DFT results

sulvanite-type Cu$_3$TaS$_4$ (space group P$\bar{4}$3m, #215) / PBE0 / calculated bandgap: 3.72 eV [experiment: optical gap 2.7 eV (at an unstated temperature, by optical absorption)]
ScAlO3 (space group C2/m) / DFT-PBEsol (remark: doubtful) / CBM effective mass: 1.38 m0
Ga$_4$S$_3$Se$_3$ (space group P2/m, #10) / PBE+D3(BJ) / formation enthalpy: -0.56 eV/atom
TiOsP (space group P-62m) / DFT (r2SCAN) / cell parameter a: 6.236 Å / c-axis length: 3.708 Å / volumetric mass density: 10.73 g/cc / average distance from each atom to its closest neighbor: 2.453 Å / shortest bond length from Os to its first coordination sphere: 2.370 Å / d$_{max}$ from Os to its first coordination shell: 2.930 Å [experiment: a = 6.285, c = 3.625 Å (powder X-ray diffraction)]